Calculated properties

Compound & Space group & Case & lab value & Method & Remark & Average volume per atom [Å³ per atom] \\
\hline
cubic TaNi$_3$ & Pm$\bar{3}$m & - & TaNi3 (Pmmn): volume 12.34 Å³/atom (diffraction) & WC & - & 12.1 \\
triclinic Nb$_2$Ga$_3$ & P$\bar{1}$ & - & - & r2SCAN-L & - & 16.4 \\
Ni3Ag2In & C2 & at 10 GPa & - & r2SCAN & - & 13.4 \\
monoclinic BaCu$_2$InSe$_3$S & Cm & -3% uniaxial strain along [010] & - & PBEsol & - & 23.6 \\
cubic BeHg$_3$S$_4$ & P$\bar{4}$3m & at 2 GPa & - & r2SCAN & - & 22.0 \\
orthorhombic Al$_2$NAs & Pmma & - & - & HSE06+D3 & - & 15.1 \\
trigonal Y$_3$PtZn$_2$ & P$\bar{3}$m1 & - & - & PBEsol & - & 21.2 \\
hexagonal ZrCo$_7$ & P$\bar{6}$m2 & - & - & EAM (force field) & - & 12.2 \\
monoclinic C$_3$H$_6$CrN$_2$O$_6$ & P2$_1$/m & - & - & rVV10 & - & 10.2 \\
rhombohedral Hf$_2$NbMn$_3$ & R$\bar{3}$m & - & - & HSE03 & doubtful & 18.2 \\
monoclinic Co$_2$SiGe & Cm & -0.8% uniaxial strain along [001] & - & MACE-MPA-0 (machine-learned potential) & - & 12.5 \\
tetragonal Rh$_6$CoNiAl$_8$ & I4/mmm & - & - & r2SCAN & - & 12.8 \\
SnGe4Se3Te2 & I4mm & -2% biaxial strain in the (110) plane & - & PBEsol & - & 23.8 \\
monoclinic Fe$_5$Co$_3$NiPd & Cm & +1.5% uniaxial strain along [010] & - & SevenNet-0 (machine-learned potential) & - & 11.9 \\
hexagonal HfZr & P$\bar{6}$m2 & - & - & LDA & - & 21.3 \\
rhombohedral Ga$_6$AlAsSb$_6$ & R3m & - & - & PET-OMAD-S (machine-learned potential) & - & 27.8 \\
cubic GaCdBi$_2$ & Fm$\bar{3}$m & - & - & r2SCAN & - & 26.5 \\
tetragonal Mn$_2$Cu$_9$Sb & P4/mmm & at 4.5 GPa & - & OFR2 & - & 12.4 \\
rhombohedral Al$_5$As$_2$Sb$_3$ & R$\bar{3}$m & - & - & PET-OMat-S (machine-learned potential) & - & 21.6 \\
hexagonal Mo$_4$AlGeC$_2$ & P$\bar{6}$m2 & - & - & PBEsol & - & 13.1 \\
triclinic SnC$_2$N$_2$O$_2$ & P$\bar{1}$ & - & - & r2SCAN+rVV10 & - & 14.9 \\
TaCu & P21/m & - & - & PBEsol & doubtful: it relaxed to a cell whose proportions differ from the given one's by over 8% & 14.6 \\
tetragonal LaVSe$_4$ & I4$_1$/a & - & - & PBEsol & - & 26.2 \\
monoclinic Ba$_4$PtPd & C2/m & - & - & HSE06 & - & 46.8 \\